Calculated properties

LDA predicts that SnSi2 (I-4m2) (+1.6% biaxial strain in the (110) plane, other dimensions held) has a softest optical mode frequency at q = 0 (negative if unstable) of 70.43 cm-1.
rigid-ion Morse (force field) gives Zn₂SnGeO₆ (R3, no. 146) (remark: without LO-TO splitting) a highest Γ-point phonon frequency of 842 cm-1.
PBE gives RuNi₂Ga (Fm3̄m, no. 225) a magnetic moment of 0.32 μB/atom.
SevenNet-l3i5+D3(BJ) (machine-learned potential) predicts that a 2D form of BiSbI₆ (remark: without LO-TO splitting) has a highest Γ-point phonon frequency of 144 cm-1.
PBE+U predicts that RuFeP₆O₁₈ (P1̄, no. 2) has a maximum spin magnetic moment on a single atom of 4.390 Bohr magnetons.
PBEsol predicts that rutile MnF₂ (P4₂/mnm, no. 136) (+3.6% biaxial strain in the (001) plane, other dimensions held) (remark: not the ground state; without LO-TO splitting) has a highest Γ-point phonon frequency of 408 cm-1. Experiment gives unstrained MnF2 (P42/mnm) a highest zone-centre phonon of 476 cm⁻¹ (polarized Raman scattering at room temperature).
PBE predicts that rhombohedral Al4C3 (R-3m) (+1% uniaxial strain along [0001]) has a lattice constant a of 3.352 Å, a cell parameter along the c axis of 25.38 Å, a theoretical density of 2.904 g cm⁻³, an average nearest-neighbour interatomic distance of 1.984 Å, a shortest center-to-vertex distance in the C coordination polyhedron of 1.943 Å and a maximum first-shell C–neighbour separation r_max of 2.208 Å. In experiments on unstrained Al4C3 (D7_1, R-3m), a = 3.329, c = 24.933 Å. In experiments on unstrained Al4C3 (hexagonal, R-3m), the density is 2.99 g/cm³.
rigid-ion Morse (force field) predicts that Ba₂ZrTiO₆ (P4/mmm, no. 123) (-2% biaxial strain in the (001) plane) has an E_strain of 12.49 meV per atom and a ⟨σ_∥⟩ (tension positive) of -7.585 GPa.
r2SCAN gives SnWO₅ (Pm, no. 6) (-1.6% biaxial strain in the (001) plane) (remark: doubtful) a harmonic mean of the directional hole effective masses of 2.070 mₑ.
r2SCAN predicts that ScCdInO4 (R3m) (at 7.5 GPa) has a V/N of 13.1 Å3/atom.
PBE gives LaY₃O₆ (R3, no. 146) (-1.2% biaxial strain in the (0001) plane) a calculated E_g^dir of 4.749 eV.
PBEsol predicts that Ge₃Sn (P6̄m2, no. 187) (remark: doubtful) has an average Fermi velocity of 11.48 10⁵ m/s.
PBE predicts that SrH₂ (Fm3̄m, no. 225) has a V/N of 16.8 Å3/atom. As measured, SrH2 (Pnma) has a volume of 14.93 Å³/atom (293 K, diffraction).
HSE06 predicts that TiO₂(B) (at 4 GPa) has a calculated E_g^dir of 4.581 eV. As measured, TiO2 (anatase, I41/amd) at ambient pressure has a smallest direct gap of 3.5 eV.
r2SCAN predicts that Fe₂Co₂Ni (R3m, no. 160) has a density of states within about 0.2 eV of the Fermi energy of 0.708 states/eV per atom, a spin polarisation near the Fermi level of -64.39 % and a maximum spin magnetic moment on a single atom of 2.753 Bohr magnetons.
r2SCAN predicts that Ni3Cu3Sn2 (Pm) (remark: doubtful: it includes the strain energy of another functional's geometry) has a heat of formation of -0.06 eV per atom.